First-principles data

Formula  Space group  System  Functional  Remark  Result  observed
SAt  P1̄  on the lattice of SeAt  LDA  doubtful: it relaxed to a cell whose proportions differ from the given one's by over 8%  calculated smallest direct gap 0.450 eV  -
half-Heusler PdYSb  F4̄3m  -  evGW0@r²SCAN  -  calculated smallest direct gap 1.472 eV  -
BiTeF  P6₃mc  +1% biaxial strain in the (0001) plane  HSE06  -  calculated smallest direct gap 2.029 eV; energy relative to the unstrained cell 1.420 meV/atom; mean in-plane stress, positive in tension 0.769 GPa  -
BaSnO3  Cmcm  -  TASK  -  calculated smallest direct gap 3.669 eV  BaSnO3 (cubic perovskite, Pm-3m): smallest direct gap 3.5 eV (approximate)
TiCsKRbOF₅  Imm2  -  PBEsol  -  calculated smallest direct gap 4.211 eV  -
cubic diamond (C)  -  -1% uniaxial strain along [110]  DD-RSH-CAM  -  calculated smallest direct gap 7.478 eV  unstrained C (diamond, Fd-3m): smallest direct gap 7.3 eV
ZnSiSe₃  R3̄  -  rev-vdW-DF2  -  calculated smallest direct gap 0.787 eV  -
SnZrHfS₆  R3  -  HSE06+D3(BJ)  -  calculated smallest direct gap 1.862 eV; hole mass (harmonic mean over directions) 0.616 m_e  -
BeZn2Te3  P3m1  at 1 GPa  HSEsol  -  calculated smallest direct gap 2.824 eV  -
KNa2VO4  I-42m  at 7.5 GPa  r2SCAN  -  calculated smallest direct gap 4.352 eV  -
Hf₃S₃SeTe₂  P31m  +1.12% shear strain between [11-20] and [0001]  HSE06+D3(BJ)  -  calculated smallest direct gap 1.577 eV; energy relative to the unstrained cell 0.154 meV/atom; shear stress 0.180 GPa  -
Ra2ZnSeO6  Fm-3m  -  MGGAC  doubtful: the gap is so narrow that the bands may be crossed or inverted  calculated smallest direct gap 0.091 eV  -
ilmenite NbLiO₃  -  -  HSE06  -  calculated smallest direct gap 5.509 eV  NbLiO3 (R3c): smallest direct gap 4.3 eV (single crystal, 298 K, direct transition)
HfAgCsF₆  P312  +2.25% shear strain between [1-100] and [11-20]  AK13  -  calculated smallest direct gap 5.593 eV  -
InHgPTe  R3m  -1.5% biaxial strain in the (10-10) plane  HSE12s  doubtful  calculated smallest direct gap 0.200 eV  -
InGaAl2N4  I-42m  +1.2% biaxial strain in the (001) plane  vdW-DF-C09  -  calculated smallest direct gap 2.003 eV  -
ReK₂RbO₄  I4̄  -  GW (G0W0 from r²SCAN)  -  calculated smallest direct gap 4.875 eV  -
Ga₂MgGeO₆  R3  -  PBEsol  -  calculated smallest direct gap 3.181 eV  -
AcKTe₂  P6₃/mmc  -  r2SCAN  -  calculated smallest direct gap 2.533 eV  -
BiN₂F₅  Immm  -  PBEsol+D3  doubtful: it relaxed to a cell whose proportions differ from the given one's by over 8%  calculated smallest direct gap 1.732 eV  -
beta-Ga₂Se₃  Cc  +1.5% biaxial strain in the (010) plane  DD-RSH-CAM  -  calculated smallest direct gap 2.352 eV  unstrained Ga2Se3 (Cc): band gap 2.28 eV (optical absorption edge)
Cd3Mg2Se5  R3m  +3.6% shear strain between [1-100] and [11-20]  PBEsol  -  calculated smallest direct gap 0.866 eV  -
ScK₂SbTe₃S  Pm  +2.4% uniaxial strain along [001]  WC  -  calculated smallest direct gap 1.445 eV  -
MgCd2O3  P-3m1  -1.5% biaxial strain in the (0001) plane  HSE06  -  calculated smallest direct gap 2.091 eV  -
GaAuSe₂  P1  -  rVV10  -  calculated smallest direct gap 1.022 eV  -
BiCuS₂  R3̄m  -  HSE06  -  calculated smallest direct gap 2.385 eV  BiCuS2 (Pnma): band gap 1.65 eV (approximate value)
AuCs₂Cl  Cmcm  -1.2% biaxial strain in the (001) plane  HSE06  -  calculated smallest direct gap 1.137 eV; energy relative to the unstrained cell 0.753 meV/atom; mean in-plane stress, positive in tension -0.238 GPa  -
ScInAu2O6  P2/m  -  HSE06  -  calculated smallest direct gap 2.237 eV  -
Sc₂LaH₃At₆  Cm  -  DD-RSH-CAM  -  calculated smallest direct gap 3.346 eV  -
Mo₂AgLaO₈  I4̄  at 20 GPa  HSE06  -  calculated smallest direct gap 3.181 eV  -
Sc₂HgSe₂Te₂  C2  +3% biaxial strain in the (001) plane  r²SCAN0  -  calculated smallest direct gap 2.919 eV  -
ordered Rb₀.₅Li₀.₅Br  Immm  at 4.5 GPa  TASK  -  calculated smallest direct gap 7.375 eV  -